{"formula": "cubic V4GaS8", "xc": "DFT-r2SCAN", "density of states N(E) averaged over approximately EF ± 0.4 eV [states/eV per atom]": 0.322, "spin polarization ratio near the Fermi energy [%]": -30.62, "maximum local spin moment [Bohr magnetons]": 1.310, "lab value": "V4GaS8 (R3m): ordered moment 0.3 μB (for V, the larger of two sites' moments, at 1.5 K, by neutron diffraction, on a powder)"}
{"formula": "Zr2Si4C5Ge", "sg": "No. 156", "xc": "DFT-PBEsol", "density of states N(E) averaged over approximately EF ± 0.4 eV [states/eV per atom]": 0.136}
{"formula": "Ta3MoS5Se3", "sg": "No. 8", "xc": "PBE+D3(BJ)", "remark": "doubtful", "density of states N(E) averaged over approximately EF ± 0.4 eV [states/eV per atom]": 0.545}
{"formula": "Y3Ag4", "sg": "No. 148", "xc": "DFT-r2SCAN", "density of states N(E) averaged over approximately EF ± 0.4 eV [states/eV per atom]": 0.685}
{"formula": "SnSi2S", "sg": "No. 8", "case": "under 1.5 GPa pressure", "xc": "DFT (LDA)", "density of states N(E) averaged over approximately EF ± 0.4 eV [states/eV per atom]": 0.302}
{"formula": "SnSi9C2", "sg": "No. 8", "case": "uniaxial strain ∥ [010]: -3%", "xc": "DFT-PBEsol", "density of states N(E) averaged over approximately EF ± 0.4 eV [states/eV per atom]": 0.165, "σ (uniaxial, tension positive) [GPa]": -3.694}
{"formula": "BaHfIr6Si4", "sg": "No. 191", "xc": "DFT-PBE", "density of states N(E) averaged over approximately EF ± 0.4 eV [states/eV per atom]": 0.354}
{"formula": "WMoN2", "sg": "No. 156", "case": "biaxially strained by +2% in the (0001) plane", "xc": "DFT-r2SCAN", "density of states N(E) averaged over approximately EF ± 0.4 eV [states/eV per atom]": 0.375, "mean in-plane stress (negative in compression) [GPa]": 13.79}
{"formula": "HfMo2N3", "sg": "No. 194", "case": "+3% (11-20) biaxial strain, out-of-plane dimension fixed", "xc": "DFT-PBE", "density of states N(E) averaged over approximately EF ± 0.4 eV [states/eV per atom]": 0.374}
{"formula": "ZrTi3Si4", "sg": "No. 36", "xc": "DFT-r2SCAN", "density of states N(E) averaged over approximately EF ± 0.4 eV [states/eV per atom]": 0.361}
{"formula": "AuNiSe2", "sg": "No. 38", "xc": "LAK", "density of states N(E) averaged over approximately EF ± 0.4 eV [states/eV per atom]": 0.742}
{"formula": "HfTi2NbO8", "sg": "Imm2", "xc": "r2SCAN+rVV10", "density of states N(E) averaged over approximately EF ± 0.4 eV [states/eV per atom]": 0.349, "spin polarization ratio near the Fermi energy [%]": 61.78, "maximum local spin moment [Bohr magnetons]": 0.353}
{"formula": "In4Ga2As3Sb3", "sg": "No. 38", "case": "under 4.5 GPa pressure", "xc": "DFT-PBEsol", "density of states N(E) averaged over approximately EF ± 0.4 eV [states/eV per atom]": 0.312}
{"formula": "HfZrAs4", "sg": "No. 31", "case": "biaxially strained by -1.5% in the (100) plane", "xc": "revPBE", "density of states N(E) averaged over approximately EF ± 0.4 eV [states/eV per atom]": 0.169, "elastic strain energy [meV/atom]": 5.909, "mean in-plane stress (negative in compression) [GPa]": -3.159}
{"formula": "Ti3MoAl8", "sg": "Amm2", "case": "-0.75% uniaxial strain along [100]", "xc": "DFT (LDA)", "density of states N(E) averaged over approximately EF ± 0.4 eV [states/eV per atom]": 0.567}
{"formula": "HfTi2V3N6", "sg": "No. 12", "case": "uniaxial strain ∥ [001]: +2%", "xc": "DFT-PBEsol", "density of states N(E) averaged over approximately EF ± 0.4 eV [states/eV per atom]": 0.549, "elastic strain energy [meV/atom]": 5.413, "σ (uniaxial, tension positive) [GPa]": 8.771}
{"formula": "Ti2RuAl3", "sg": "No. 119", "case": "biaxially strained by +1.2% in the (001) plane", "xc": "DFT-PBE", "density of states N(E) averaged over approximately EF ± 0.4 eV [states/eV per atom]": 0.551, "elastic strain energy [meV/atom]": 2.332, "mean in-plane stress (negative in compression) [GPa]": 1.941}
{"formula": "W5Mo2N7", "sg": "No. 187", "case": "under 6 GPa pressure", "xc": "LAK", "density of states N(E) averaged over approximately EF ± 0.4 eV [states/eV per atom]": 0.505}
{"formula": "Ni3B", "sg": "No. 62", "case": "uniaxial strain ∥ [010]: -2.4%", "xc": "DFT-PBEsol", "density of states N(E) averaged over approximately EF ± 0.4 eV [states/eV per atom]": 0.887, "elastic strain energy [meV/atom]": 3.926, "σ (uniaxial, tension positive) [GPa]": -5.730}
{"formula": "pyrite-type OsSe2", "case": "biaxially strained by -1.2% in the (001) plane", "xc": "DFT-PBE", "density of states N(E) averaged over approximately EF ± 0.4 eV [states/eV per atom]": 0.081}
{"formula": "CoAg3Cu2Sn6", "sg": "No. 164", "case": "uniaxial strain ∥ [11-20]: +1%", "xc": "DFT (LDA)", "density of states N(E) averaged over approximately EF ± 0.4 eV [states/eV per atom]": 0.463}
{"formula": "Co2Ni2CuPd", "sg": "No. 156", "case": "uniaxial strain ∥ [0001]: +1%", "xc": "DFT-PBE", "density of states N(E) averaged over approximately EF ± 0.4 eV [states/eV per atom]": 1.179, "spin polarization ratio near the Fermi energy [%]": -67.69, "maximum local spin moment [Bohr magnetons]": 1.844, "elastic strain energy [meV/atom]": 0.964, "σ (uniaxial, tension positive) [GPa]": 2.693}
{"formula": "NbAl5", "sg": "P6322", "case": "+1.6% uniaxial strain along [0001]", "xc": "AM05", "remark": "doubtful: the average over energy may be far from the value at the Fermi level itself, and can even change the other way", "density of states N(E) averaged over approximately EF ± 0.4 eV [states/eV per atom]": 0.504}
{"formula": "FeMo2", "sg": "No. 164", "case": "67% unlike-species pairs, P-3m1 ordering", "xc": "DFT-PBEsol", "density of states N(E) averaged over approximately EF ± 0.4 eV [states/eV per atom]": 0.953, "spin polarization ratio near the Fermi energy [%]": 23.71, "maximum local spin moment [Bohr magnetons]": 1.912}
{"formula": "ZrWTi2O8", "sg": "Pmmm", "xc": "DFT-PBEsol", "remark": "doubtful", "density of states N(E) averaged over approximately EF ± 0.4 eV [states/eV per atom]": 0.451}
{"formula": "SrHfBi2Sb2", "sg": "No. 39", "case": "+3% (100) biaxial strain, out-of-plane dimension fixed", "xc": "DFT-PBEsol", "density of states N(E) averaged over approximately EF ± 0.4 eV [states/eV per atom]": 0.563, "mean in-plane stress (negative in compression) [GPa]": 3.511}
{"formula": "HfCo6Ge6", "sg": "P6/mmm", "xc": "PW91", "density of states N(E) averaged over approximately EF ± 0.4 eV [states/eV per atom]": 0.683}
{"formula": "MnSe2", "sg": "No. 205", "xc": "DFT-PBEsol", "density of states N(E) averaged over approximately EF ± 0.4 eV [states/eV per atom]": 0.746, "spin polarization ratio near the Fermi energy [%]": -86.77, "maximum local spin moment [Bohr magnetons]": 1.161, "lab value": "MnSe2 (pyrite, Pa-3): ordered moment 5 μB (for Mn)"}
{"formula": "ReVS4", "sg": "No. 164", "xc": "DFT (LDA)", "density of states N(E) averaged over approximately EF ± 0.4 eV [states/eV per atom]": 0.763, "spin polarization ratio near the Fermi energy [%]": -0.99, "maximum local spin moment [Bohr magnetons]": 0.181}
{"formula": "TaMo3Se8", "sg": "No. 187", "xc": "PBE+D3(BJ)", "remark": "doubtful", "density of states N(E) averaged over approximately EF ± 0.4 eV [states/eV per atom]": 0.199}
{"formula": "TaMo5N6", "sg": "No. 12", "case": "uniaxial strain ∥ [010]: +2.4%", "xc": "DFT-PBEsol", "density of states N(E) averaged over approximately EF ± 0.4 eV [states/eV per atom]": 0.439, "elastic strain energy [meV/atom]": 7.616, "σ (uniaxial, tension positive) [GPa]": 10.36}
{"formula": "PbFe2OS2", "sg": "No. 59", "case": "at the lattice parameters of BaFe2OS2", "xc": "SCAN", "density of states N(E) averaged over approximately EF ± 0.4 eV [states/eV per atom]": 0.327, "spin polarization ratio near the Fermi energy [%]": -94.57, "maximum local spin moment [Bohr magnetons]": 3.479}